TiO2 [P63/mmc, no. 194] | PET-MAD-S 1.6 (machine-learned potential) | volume: 24.2 Å³/atom; vs experiment: TiO2 (P42/mnm): volume = 10.39 Å³/atom (300 K, diffraction)
Pd6ZnHg [P-6m2, no. 187], neutral Zn-on-Pd antisite defect (Zn_Pd) (site 1 of 2), 24-atom supercell | r2SCAN (remark: doubtful) | density of states within about 0.4 eV of the Fermi level: 0.619 states/eV per atom